DFT results

HfPS (P4/nmm); optB86b-vdW; bulk modulus: 131 GPa
MgIn2HfO6 (R3); SevenNet-l3i5 (machine-learned potential); shear modulus (Hill average): 63.92 GPa; Young's modulus (Hill average): 167.9 GPa; elastic constant C11: 259.1 GPa; elastic constant C12: 128.1 GPa; elastic constant C13: 96.15 GPa; elastic constant C33: 206.8 GPa
Mg5STe4 (I-4m2); r2SCAN meta-GGA; density: 3.534 g/cm³; mean distance to the nearest neighbour: 2.705 Å; lattice constant a: 4.480 Å; lattice constant c: 31.09 Å; mean distance from the Mg site to its 4 nearest neighbours: 2.731 Å
ZnSnPAs (I212121); rMS-RPBEl; hole mass (harmonic mean over directions): 0.107 m_e
GaSbNP (P3m1); DFT (PBEsol); elastic constant C33: 111.6 GPa; elastic constant C44: 17.03 GPa; Poisson's ratio (Hill average): 0.331; longitudinal speed of sound in a polycrystal: 4.332 km/s; transverse speed of sound in a polycrystal: 2.179 km/s; elastic Debye temperature: 274.3 K
Cs2InScS4 (P-3m1); PET-MAD-S 1.6 (machine-learned potential); volume: 26.4 Å³/atom
L12 Ni3Ga; AM05; lowest optical phonon at the zone centre (negative if imaginary): 185.0 cm⁻¹
white P (P-1), at 0.5 GPa; rVV10; volume: 25.0 Å³/atom [observed: P (P-1) at ambient pressure: volume 26.47 Å³/atom (158 K, diffraction)]
Cs4Au2BiSb (Amm2); DFT-LDA; hole mass (harmonic mean over directions): 1.079 m_e
Nb2RuAg (P4/mmm); HISS; density of states within about 0.2 eV of the Fermi level: 0.602 states/eV per atom; mean Fermi velocity: 6.068 10⁵ m/s; shear modulus (Hill average): 77.20 GPa; Young's modulus (Hill average): 207.1 GPa; elastic constant C11: 260.8 GPa; elastic constant C12: 209.6 GPa
Au4AgSn3 (Pmm2), +2% [001] uniaxial strain; r2SCAN meta-GGA; longest distance from Ag to its first shell of neighbours: 2.838 Å; mean transverse strain: -0.877 %
MgHfIr2 (Immm); DFT-LDA; density of states within about 0.4 eV of the Fermi level: 0.243 states/eV per atom
Mo2Al3 (P4/m); PET-MAD-S 1.6 (machine-learned potential); lowest optical phonon at the zone centre (negative if imaginary): 143.3 cm⁻¹
Al5P3As2 (R3m); PET-OMat-S (machine-learned potential); formation energy: -0.56 eV/atom
W4TiN5 (P-6m2); PBEsol+DMFT; largest lasting moment of a d shell in the paramagnet: 0.053 μB; largest instantaneous moment of a d shell: 1.448 μB; mass enhancement of the quasiparticles: 1.023
Ca3PN3 (P4/mmm); HSEsol; computed band gap: 0.00 eV